| crystal | space group | system | theory | remark | result | observed |
|---|---|---|---|---|---|---|
| Ba3ZrNb2O9 | P4/mmm | - | SevenNet-l3i5 (machine-learned potential) | - | volume 14.7 Å³ per atom | - |
| TiTa2Nb2N5 | C2/m | ε_biax = +3% in the (010) plane | PBEsol | - | density of states within about 0.2 eV of the Fermi level 0.368 states/eV per atom; energy relative to the unstrained cell 37.45 meV/atom; mean in-plane stress, positive in tension 17.84 GPa | - |
| H2SnWO6 | R-3 | - | PBEsol | - | energy of formation -1.51 eV per atom | - |
| MoPt5 | Cm | - | AM05 | - | density of states within about 0.2 eV of the Fermi level 0.977 states/eV per atom | - |
| HfZrTiN3 | P3m1 | - | LDA | - | density of states within about 0.2 eV of the Fermi level 0.340 states/eV per atom | - |
| GeSi3O8 | C2 | ε_biax = +2% in the (001) plane | PBEsol | - | hole mass (harmonic mean over directions) 2.346 m_e; energy relative to the unstrained cell 1.352 meV/atom; mean in-plane stress, positive in tension 0.984 GPa | - |
| rocksalt ScN | - | - | LAK | - | Poisson's ratio (Hill average) 0.195; longitudinal speed of sound in a polycrystal 10.38 km/s; transverse speed of sound in a polycrystal 6.388 km/s; elastic Debye temperature 926.5 K | Debye temperature = 721 K |
| Sr2ScS3F | I4mm | at 4.5 GPa | PBE | - | volume 22.9 Å³ per atom | - |
| Hf3ZrO8 | P-42m | -2.25% biaxial strain in the (001) plane | PBE | doubtful | hole mass (harmonic mean over directions) 1.312 m_e | - |
| MgSiAs2 | P3m1 | - | AM05 | - | density of states within about 0.2 eV of the Fermi level 0.204 states/eV per atom; mean Fermi velocity 2.580 10⁵ m/s | - |
| Pb2SSe | - | ultrathin sheet | WC | doubtful | electron affinity 3.18 eV | - |
| Sr3Ir2O7 | Ccce | -2% uniaxial deformation along [100] | r2SCAN | - | longest distance from O to its first shell of neighbours 2.044 Å; mean transverse strain 0.744 % | - |
| GeSi2C2Sn | Cm | ε_biax = +1.5% in the (100) plane | rSCAN | - | density of states within about 0.2 eV of the Fermi level 0.042 states/eV per atom; energy relative to the unstrained cell 6.233 meV/atom; mean in-plane stress, positive in tension 4.307 GPa | - |
| ScInO3 | P63/mmc | same cell size and shape as ScGaO3 | PBEsol | - | hole mass (harmonic mean over directions) 1.249 m_e | - |
| CdZnS2 | P3m1 | - | PET-MAD-S 1.6 (machine-learned potential) | - | volume 22.4 Å³ per atom | - |
| Hf4SSe7 | P3m1 | ε_biax = +2% in the (0001) plane | r2SCAN | - | calculated smallest direct gap 1.527 eV | - |
| Ag6S2HCl | C2 | - | PBE+D4 | doubtful | hole mass (harmonic mean over directions) 1.195 m_e | - |
| cubic CsO4Cl | - | -0.5% uniaxial deformation along [110] | PBE | doubtful | hole mass (harmonic mean over directions) 4.226 m_e | - |
| Al2B2N3As | P-6m2 | - | rVV10 | - | density 2.437 g/cm³; mean distance to the nearest neighbour 1.910 Å; lattice constant a 3.308 Å; lattice constant c 13.84 Å; mean distance from the As site to its 3 nearest neighbours 1.910 Å | - |
| Ni3In2Bi2 | C2/m | ε_biax = +1.5% in the (100) plane | PBEsol | - | density of states within about 0.2 eV of the Fermi level 0.529 states/eV per atom; energy relative to the unstrained cell 3.112 meV/atom; mean in-plane stress, positive in tension 1.718 GPa | - |
| K4NaCl5 | C2/m | - | PBE | - | mean electron mass 0.45 electron masses | - |
| In3Ga3Al2N8 | Cm | ε_biax = +3% in the (100) plane | PET-MAD-S 1.6 (machine-learned potential) | - | volume 13.2 Å³ per atom | - |
| calcium titanate-type MgAl2O4 | - | - | rigid-ion Morse (force field) | - | volume 8.5 Å³ per atom | MgAl2O4 (Fd-3m): volume = 9.87 Å³/atom (diffraction) |
| InGaS3 | R32 | -0.8% biaxial strain in the (0001) plane | PBEsol | - | hole mass (harmonic mean over directions) 0.609 m_e; energy relative to the unstrained cell 1.454 meV/atom; mean in-plane stress, positive in tension -1.400 GPa | - |
| zincblende SiGe | F-43m | ε_biax = +1.6% in the (001) plane | GW (G0W0 from PBE) | - | calculated band gap 0.74 eV | Si0.5Ge0.5 (alloy, amorphous): optical gap = 1.45 eV (film, hydrogenated a-Si,Ge:H, about 50 at.% Ge, glow discharge, Tauc plot) |
| GaAlAs2 | P3m1 | ε_biax = -2.4% in the (0001) plane | PBE+D3(BJ) | - | lowest optical phonon at the zone centre (negative if imaginary) 58.07 cm⁻¹ | - |
| B1 CaTe | - | - | r2SCAN | - | volume 32.5 Å³ per atom | volume = 31.93 Å³/atom (diffraction) |
| NbMoCN | P3m1 | - | MACE-MPA-0 (machine-learned potential) | - | shear modulus (Hill average) 127.7 GPa; Young's modulus (Hill average) 339.4 GPa; elastic constant C11 486.8 GPa; elastic constant C12 229.6 GPa; elastic constant C13 242.7 GPa; elastic constant C33 582.6 GPa | - |
| Y2Sc5GaN8 | C222 | - | SCAN | - | energy of formation -1.82 eV per atom | - |
| CoAl | P213 | ε_biax = +1.5% in the (111) plane | PBEsol | - | density of states within about 0.2 eV of the Fermi level 0.815 states/eV per atom; energy relative to the unstrained cell 4.907 meV/atom; mean in-plane stress, positive in tension 4.366 GPa | - |
| L12 NbRu3 | Pm-3m | at 7.5 GPa | PBEsol | - | lowest optical phonon at the zone centre (negative if imaginary) 153.2 cm⁻¹ | - |
| LaH2F | P6/mmm | -3% uniaxial deformation along [11-20], cell otherwise fixed | PW91 | - | energy relative to the unstrained cell 5.911 meV/atom; uniaxial stress, positive in tension -3.381 GPa | - |